DFT results

Q: What does DFT (r2SCAN) give for the tetragonal Zr5Ni4Al (211) surface (P4/m) (no spin)?
A: The work function is 3.92 eV.

Q: What does DFT (r2SCAN) give for MnNi15Zn4 (P4/mmm)?
A: The density is 9.01 g/cm³, the energy above competing phases is 19 meV/atom, the cohesive energy is 4.07 eV/atom and the states at Fermi level is 0.65 per eV per atom.

Task: estimate the r²SCAN+rVV10 result for tetragonal CdZn4Se5 (I-4).
Answer: formation energy -0.80 eV per atom

Q: What does DFT (r2SCAN) give for hexagonal Sc2Cu5Al5 (P-6m2)?
A: The bulk modulus is 113 GPa.

Q: What does r²SCAN+rVV10 give for rhombohedral Pt2SnBi3 (R-3)?
A: The volume is 24.9 Å³ per atom.

Q: What does DFT (r2SCAN) give for monoclinic Hf5C4N (C2/m)?
A: The density is 12.86 g/cm³, the energy above competing phases is 1 meV/atom, the cohesive energy is 8.01 eV/atom and the states at Fermi level is 0.14 per eV per atom.

Task: estimate the DFT (r2SCAN) result for TiOsBe2 (Fm-3m).
Answer: volume 11.4 Å³ per atom

Q: What does r²SCAN+rVV10 give for As2OS2 (P-1) (orbitals: As O S)?
A: The share of S p at the bottom of a free layer's empty states is 32 %.

Task: estimate the HSE06, intrinsic part, bands filled at 300 K result for cubic ScHfRh2 (Fm-3m).
Answer: spin Hall conductivity in HSE06 111 ħ/e S/cm and spin Hall conductivity in HSE06 with the spin along its own flow 0 ħ/e S/cm

Q: What does PBEsol, with HSE06's band energies give for cubic PdSnS (P2_13)?
A: The holes' density-of-states mass on HSE06's bands is 1.50 mₑ and the weighted electron mobility, the mobility times the density-of-states mass to the power 3/2 is 290 cm²/(V s).

Q: What does r²SCAN+rVV10 give for rhombohedral AgTaWO6 (R3)?
A: The volume is 12.7 Å³ per atom.

Q: What does hybrid DFT (HSE06) give for orthorhombic CuIn2AsTe2 (Imm2)?
A: The calculated band gap is 0.50 eV.

Task: estimate the DFT (r2SCAN) result for monoclinic Fe5B2 (C2/c).
Answer: magnetic moment 1.66 μB per atom

Q: What does r²SCAN+U give for monoclinic Ba2SrCoV2F14 (C2/c)?
A: The calculated least direct gap is 1.84 eV.

Task: estimate the hybrid DFT (HSE06) result for monoclinic Zn2SnGeN4 (Pc).
Answer: formation energy -0.11 eV per atom

Q: What does hybrid DFT (HSE06) give for orthorhombic Ca3Sn2O7 (Cmc2_1)?
A: The calculated band gap is 4.49 eV.

Task: estimate the DFT (r2SCAN) result for RePO5 (C2/c).
Answer: density 4.83 g/cm³, energy above competing phases 0 meV/atom and cohesive energy 5.55 eV/atom

As measured, Ba3Y4O9 (R3) has a band gap of 5.59 eV (powder, diffuse reflectance).
Task: estimate the an optimally tuned hybrid with spin-orbit coupling result for rhombohedral Ba3Y4O9 (R32).
Answer: calculated band gap 5.55 eV

Task: estimate the DFT (r2SCAN) result for CaNi3 (R-3m).
Answer: formation energy -0.12 eV per atom

Q: What does hybrid DFT (HSE06) give for rhombohedral Y2NS (R-3m) (remark: without scattering by electrons; metallic, and in good metals electrons carry most of the heat; the lattice part leaves out scattering by electrons, so may be too high)?
A: The lattice thermal conductivity along a at 300 K by the Boltzmann equation in HSE06 is 17.49 W/(m K), the lattice thermal conductivity along b at 300 K by the Boltzmann equation in HSE06 is 17.49 W/(m K), the lattice thermal conductivity along c at 300 K by the Boltzmann equation in HSE06 is 17.43 W/(m K), the mean lattice thermal conductivity with one isotope of each element at 300 K by the Boltzmann equation in HSE06 is 17.55 W/(m K) and the lattice thermal conductivity in its best direction at 300 K by the Boltzmann equation in HSE06 is 17.49 W/(m K).

Q: What does DFT (r2SCAN) give for tetragonal Mg4FeRh5 (P4/mmm)?
A: The ratio of the second-greatest to the greatest of the three principal plasma energies is 1, the share of sunlight that a flat surface absorbs is 36 %, the transmittance of daylight through a film 10 nm thick is 27 %, the plasmonic quality −ε1/ε2 at 633 nm is 0.25, the reflectance at 633 nm is 56 % and the contrast of the reflectance between polarisations at 633 nm is 3 points.

Experiment gives Al2TiO5 (Cmcm) a thermal conductivity of 2 W/(m K) (orthorhombic, ceramic, 293 K) and a thermal conductivity of 2 W/(m K) (tialite, ceramic, sintered at 1500 C, density only 2.9-3.0 g/cm3).
Task: estimate the DFT (r2SCAN) result for beta-aluminum titanate.
Answer: lattice thermal conductivity along a at 300 K by the Boltzmann equation in r2SCAN 11.72 W/(m K), lattice thermal conductivity along b at 300 K by the Boltzmann equation in r2SCAN 13.27 W/(m K), lattice thermal conductivity along c at 300 K by the Boltzmann equation in r2SCAN 12.38 W/(m K), free path beyond which half of the heat is carried at 300 K by the Boltzmann equation in r2SCAN 88.4 nm, mean lattice thermal conductivity with one isotope of each element at 300 K by the Boltzmann equation in r2SCAN 12.49 W/(m K) and share of the heat-carrying phonons' scattering that is by four-phonon collisions at 300 K by the Boltzmann equation in r2SCAN 8.0 %

Q: What does r²SCAN, with independent particles give for orthorhombic Y6Co2In (Immm)?
A: The film's extinction coefficient k at 365 nm is 2.57 and the film's refractive index n at 365 nm is 1.95.

Q: What does r²SCAN+U give for orthorhombic manganese tellurite (Pnma)?
A: The formation energy is -1.55 eV per atom.

Q: What does AMSET without the carriers' screening of phonons (r²SCAN's bands fitted to HSE06's, with spin-orbit coupling) give for trigonal Ca2Bi2Se5 (P-3m1)?
A: The share of polar phonons in the pure crystal's scattering of electrons at 900 K is 95 %, the ratio of the best axis's peak power factor with electrons at 900 K by AMSET to the worst axis's at that doping is 453.2, the peak power factor with electrons at 900 K by AMSET along the best axis is 6.9 μW/(cm K²), the conductivity with 10¹⁹ electrons per cm³ at 900 K by AMSET is 9 S/cm and the mobility with 10¹⁹ electrons per cm³ at 900 K by AMSET is 6 cm²/(V s).

Q: What does r²SCAN+U give for the (10-14) surface of geikielite (MgTiO3) (R-3)?
A: The surface energy is 1.17 J/m².

Task: estimate the hybrid DFT (HSE06) result for PbCd2O4 (Imma).
Answer: volume 14.7 Å³ per atom

Q: What does DFT (r2SCAN) give for trigonal Sc2IrO6 (P321)?
A: The bulk modulus is 172 GPa.

Task: estimate the DFT (r2SCAN) result for trigonal LiScSeS (P3m1).
Answer: formation energy -1.90 eV per atom

Q: What does DFT (r2SCAN) give for the tetragonal CsAu2Sn2 (001) surface (I4/mmm)?
A: The work function is 1.82 eV.

Task: estimate the hybrid DFT (HSE06) result for wadeite-type K2HfSi3O9.
Answer: static dielectric constant 9.2

Task: estimate the r²SCAN+rVV10 result for cubic RhSbSe (P2_13).
Answer: volume 19.9 Å³ per atom